hybrid DFT (HSE06) run on BaSrF2 in R-3m, -1.5% biaxial strain in the (0001) plane finished: mean atomic volume = 28 Å³/atom
DFT (PBEsol) run on Bi1 Ga1 O2 S1 in P4mm finished: mean atomic volume = 16 Å³/atom
r²SCAN+D3(BJ) run on K1 Li1 Na1 Se4 V1 in I-4 finished: mean atomic volume = 27 Å³/atom
DFT (r2SCAN) run on O1 Y4 in Pm-3m finished: mean atomic volume = 24 Å³/atom
SevenNet-0+D3(BJ) (machine-learned potential) run on chalcopyrite ZnSiSb2, +0.5% isotropic strain within the (100) plane finished: mean atomic volume = 27 Å³/atom
DFT (PBEsol) run on Co2 Nb1 V1 in P4/mmm finished: mean atomic volume = 12 Å³/atom
mBEEF run on In1 Ni1 Rh1 Sc1 in F-43m finished: mean atomic volume = 16 Å³/atom
HISS run on Ba1 Bi2 Na2 Sr1 in P-4m2 finished: mean atomic volume = 41 Å³/atom
DFT (r2SCAN) run on Cr1 Ga1 Mn2 in Fm-3m (remark: doubtful: the run may have ended in a false, metastable or unconverged electronic or spin state) finished: mean atomic volume = 15 Å³/atom
DFT (r2SCAN) run on Be2 Pb1 S3 in P-3m1 finished: mean atomic volume = 16 Å³/atom
HSE06+D3(BJ) run on HfZrTiTe6 in R3 finished: mean atomic volume = 27 Å³/atom
DFT (r2SCAN) run on Au1 Cu3 Ni2 in P4/mmm finished: mean atomic volume = 12 Å³/atom
DFT-LDA run on YAgS2 in P-421m finished: mean atomic volume = 20 Å³/atom
hybrid DFT (HSE06) run on Cd1 Hg2 Mg1 S4 in Cm finished: mean atomic volume = 25 Å³/atom
r²SCAN+SOC run on Ge2 Ta1 in Fddd finished: mean atomic volume = 16 Å³/atom [observed: Ge2 Ta1 (P6222): volume = 15.79 Å³/atom (diffraction)]
hybrid DFT (HSE06) run on Au1 I2 In1 in C2/m finished: mean atomic volume = 42 Å³/atom
GFN1-xTB (tight binding) run on Hf1 Pt7 in Fm-3m finished: mean atomic volume = 18 Å³/atom
DFT (PBEsol) run on Cd2 Hf1 O4 in C2/m finished: mean atomic volume = 13 Å³/atom
MACE-MPA-0 (machine-learned potential) run on P2 W1 in Cmc2_1, -2% isotropic strain within the (100) plane finished: mean atomic volume = 14 Å³/atom [observed: unstrained P2 W1 (Cmc21): volume = 14.64 Å³/atom (diffraction)]
DFT (r2SCAN) run on Au2 Mg1 Sn1 in P4/mmm finished: mean atomic volume = 19 Å³/atom
PET-OMat-S+D3(BJ) (machine-learned potential) run on orthorhombic SiS2 in Ibam, -1.5% uniaxial strain along [100] finished: mean atomic volume = 24 Å³/atom [observed: unstrained SiS2 (Ibam): volume = 24.96 Å³/atom (diffraction)]
SevenNet-l3i5 (machine-learned potential) run on PtAu3 in C2/m, -2.4% biaxial strain in the (001) plane finished: mean atomic volume = 17 Å³/atom
PET-OMAD-S (machine-learned potential) run on Al1 Ga1 Ge2 Ta8 in P422, +2.4% isotropic strain within the (001) plane finished: mean atomic volume = 17 Å³/atom
r²SCAN+SOC run on KNaSn2Bi2 in P4mm finished: mean atomic volume = 38 Å³/atom